tetragonal LaZnSi (I41md, No. 109)
functional: r2SCAN
volume: 22.5 A^3/atom

Po3Bi2, ultrathin sheet, bilayer, 180° twist, Po above subsurface Po
functional: HSEsol
EA: 4.57 eV

orthorhombic Ba2CrWNi2As4 (C222, No. 21), 2/2 superlattice
functional: PBEsol+DMFT
largest screened d-shell local moment in the paramagnetic phase: 2.759 Bohr magnetons
maximum equal-time d-shell moment: 3.216 Bohr magnetons

InB2 (P6/mmm)
functional: r2SCAN
volume: 11.8 A^3/atom

monoclinic LaGaTeSe (Pm, No. 6), 2/2 superlattice
functional: MACE-MPA-0 (machine-learned potential)
elastic-constant Debye temperature TD: 214.8 K

Ca2In2S5, ultrathin sheet, double layer, interlayer rotation 180°, S–S eclipsed across the interface
functional: TASK
EA: 3.89 eV

orthorhombic Ca2Al2Ga2SnGe (Cmm2, No. 35), 2/2 superlattice
functional: PBEsol
electronic DOS in a window of about ±0.4 eV centered on the Fermi energy: 0.420 states/eV per atom

tetragonal BaSrMg2Co2Ga4 (P4/mmm, No. 123), 2/2 superlattice
functional: MACE-MPA-0 (machine-learned potential)
volume: 21.9 A^3/atom

Cd2Mg4S2Te3Se (Cm)
functional: r2SCAN
harmonic mean of the directional hole effective masses: 0.398 m_0

orthorhombic Fe2CoNi2Ir7 (Cmm2, No. 35), 2/2 superlattice
functional: HSEsol
electronic DOS in a window of about ±0.4 eV centered on the Fermi energy: 0.579 states/eV per atom
spin polarisation of the electronic states near the Fermi level: 6.05 %
max. atomic spin moment ms: 3.461 Bohr magnetons

tetragonal MnFe2Ge (P4/mmm, No. 123)
functional: WC
magnetic moment: 1.49 μB/atom
experiment: MnFe2Ge (alloy, P63/mmc): saturation moment per atom = 1.375 μB (saturation magnetization)

cubic perovskite CaNbO3 (Pm-3m, No. 221)
functional: HSE06
remark: doubtful: it includes the strain energy of another functional's geometry
ΔEf: -2.77 eV per atom

MgPd3Cu2 (P-3m1)
functional: LDA
electronic DOS in a window of about ±0.4 eV centered on the Fermi energy: 0.254 states/eV per atom

tetragonal Mn2AlGa (P4/mmm, No. 123)
functional: HSE06
remark: doubtful: it includes the strain energy of another functional's geometry
ΔEf: 0.03 eV per atom

orthorhombic Mn2NiPdAl4 (Pmmm, No. 47), 2/2 superlattice
functional: PBEsol
volume: 12.7 A^3/atom

rhombohedral ScTaN2 (R3m, No. 160)
functional: WC
electronic DOS in a window of about ±0.4 eV centered on the Fermi energy: 0.099 states/eV per atom

orthorhombic Al4N2PAs (Amm2, No. 38)
functional: PBEsol+D3
electronic DOS in a window of about ±0.4 eV centered on the Fermi energy: 0.137 states/eV per atom

tetragonal Nb4FeCu (P4/nbm, No. 125), 1/1 superlattice
functional: PBEsol
electronic DOS in a window of about ±0.4 eV centered on the Fermi energy: 1.039 states/eV per atom

HfRh2As2 (P-3m1)
functional: r2SCAN
volume: 17.1 A^3/atom

RhSnPb (Cmce), 1 + 1 superlattice
functional: r2SCAN
volume: 22.0 A^3/atom

LuCrO4 (I41/amd)
functional: PBEsol
magnetic moment: 0.17 μB/atom

trigonal AlAg (P-3m1, No. 164), 4/4 superlattice
functional: LDA
computed VBM–CBM gap: 0.00 eV

antiperovskite Lu3AlC
functional: r2SCAN
computed VBM–CBM gap: 0.00 eV

orthorhombic LiMgYAg (Pmm2, No. 25), 2/2 superlattice
functional: r2SCAN
ΔEf: -0.12 eV per atom